{"formula": "Co5Ge3", "sg": "P6_3/mcm", "case": "(10-11) face, film 9.3 angstroms in thickness", "xc": "r²SCAN+rVV10", "electronic density of states near the Fermi level (within about 0.2 eV) [states/eV per atom]": 0.450, "spin polarization around the Fermi energy [%]": -22.83, "largest atomic spin magnetic moment [μ_B]": 1.753}
{"formula": "IrHf2", "sg": "I4/mmm", "xc": "LDA", "electronic density of states near the Fermi level (within about 0.2 eV) [states/eV per atom]": 0.626, "mean carrier speed at the Fermi energy [10⁵ m/s]": 3.994}
{"formula": "AgBaSeF", "sg": "P4/nmm", "case": "(100) face, film 8.6 angstroms in thickness", "xc": "HSE06", "computed energy band gap [eV]": 2.05}
{"formula": "B2NP", "sg": "Pmc2_1", "xc": "r2SCAN", "length of lattice vector a [Å]": 2.884, "lattice constant b [Å]": 5.033, "cell length c [Å]": 4.784}
{"formula": "K2NiF4-type Ca2SiO4", "sg": "I4/mmm", "case": "K substituting for Ca, 1 in 10", "xc": "MS0", "remark": "doubtful: the moment doesn't fit the electron count, so bands are partly filled on this k-mesh", "total magnetization of the cell [μ_B]": 0.704, "largest atomic spin magnetic moment [μ_B]": 0.057}
{"formula": "La6P5S", "sg": "C2/m", "case": "Hf_{La} defect (site 2 of 2), 1 in every 18 substituted", "xc": "SG4", "remark": "doubtful: it includes the strain energy of another functional's geometry", "energy of substitution [eV]": 1.19}
{"formula": "Pd4Pt4Fe", "sg": "I4/mmm", "case": "(100) face, film 8.2 angstroms in thickness", "xc": "vdW-DF-cx", "E_vac − EF [eV]": 4.87}
{"formula": "ZnSc6Te2", "sg": "P-62m", "case": "Hf_{Sc} defect (12-fold site), 1 in every 18 substituted", "xc": "vdW-DF-cx", "electronic density of states near the Fermi level (within about 0.4 eV) [states/eV per atom]": 1.117}
{"formula": "SrAl2As2", "sg": "P63/mmc", "case": "(11-20) surface, 4.0 Å film", "xc": "PBEsol", "ionization potential [eV]": 3.56}
{"formula": "NiO", "sg": "R-3m", "case": "Ge_{O} defect, 1 in every 32 substituted", "xc": "AK13", "computed largest gap near EF [eV]": 0.373, "computed occupied-unoccupied gap [eV]": 0.373, "experiment": "undoped NiO (R-3m): band gap 4.0 eV (powder, O K-edge x-ray emission and absorption)"}
{"formula": "Ba4As2ClI", "sg": "P2/m", "case": "V_{Cl}[0] defect, 32-atom supercell, referenced to the pure elements", "xc": "r2SCAN", "defect formation enthalpy ΔHf [eV]": 4.67}
{"formula": "L12 Pd3Fe", "case": "Al_{Fe} defect, 12.5% Al doping", "xc": "PBEsol", "electronic density of states near the Fermi level (within about 0.4 eV) [states/eV per atom]": 0.956, "spin polarization around the Fermi energy [%]": -40.64, "total magnetization of the cell [μ_B]": 30, "largest atomic spin magnetic moment [μ_B]": 3.318}
{"formula": "Al3InP2Sb2", "sg": "P3m1", "xc": "PBEsol", "Hill shear modulus [GPa]": 31.62, "VRH-averaged elastic modulus E [GPa]": 81.13, "stiffness matrix element C11 [GPa]": 107.7, "stiffness matrix element C12 [GPa]": 42.51, "stiffness matrix element C13 [GPa]": 33.00}
{"formula": "Hg2ZnTe3", "sg": "Cc", "xc": "PET-OMAD-S (machine-learned potential)", "formation enthalpy [eV/atom]": -0.22}
{"formula": "Zn6S5Te", "sg": "R3", "case": "P_{S} defect (site 3 of 3), 1 in every 20 substituted", "xc": "HSE06", "energy of substitution [eV]": 2.74}
{"formula": "RbCsHCl", "sg": "R3m", "case": "(11-20) face, film 4.5 angstroms in thickness", "xc": "PBEsol", "ionization potential [eV]": 3.72}
{"formula": "Al2CoHf", "sg": "Cmcm", "case": "(001) face, film 16.5 angstroms in thickness", "xc": "mBEEF", "electronic density of states near the Fermi level (within about 0.2 eV) [states/eV per atom]": 0.430}
{"formula": "VTiHfSe6", "sg": "Cm", "case": "nanosheet, 2 layers thick", "xc": "rVV10", "cleavage energy [J m⁻²]": 0.45}
{"formula": "HfRhSi", "sg": "Pnma", "xc": "PET-OMat-S (machine-learned potential)", "Hill shear modulus [GPa]": 85.61, "VRH-averaged elastic modulus E [GPa]": 222.2, "Poisson's ratio (Voigt–Reuss–Hill average)": 0.298, "longitudinal sound velocity vl (polycrystalline) [km/s]": 5.248, "aggregate shear-wave velocity VS [km/s]": 2.816, "θD from elastic constants [K]": 372.6}
{"formula": "In6AsSb5", "sg": "Amm2", "case": "V_{Sb}[0] defect (next to 6 In and 2 Sb), 24-site supercell", "xc": "HSE06", "electronic density of states near the Fermi level (within about 0.4 eV) [states/eV per atom]": 0.325}
{"formula": "Ga3TeSeS", "sg": "Cm", "case": "nanosheet, layer count 1", "xc": "LDA", "formation enthalpy [eV/atom]": -0.50}
{"formula": "Y8CTe3S3", "sg": "R-3m", "case": "H_{i}[0] defect, 30-atom supercell, referenced to the pure elements", "xc": "MACE-MPA-0 (machine-learned potential)", "defect formation enthalpy ΔHf [eV]": -0.61}
{"formula": "SiTe2", "sg": "P2_1/c", "case": "nanosheet, layer count 1", "xc": "r²SCAN+D3(BJ)", "electron affinity (EA) [eV]": 3.63}
{"formula": "ordered ZrIn0.5Al0.5", "sg": "P4/mmm", "xc": "LDA", "electronic density of states near the Fermi level (within about 0.4 eV) [states/eV per atom]": 0.678}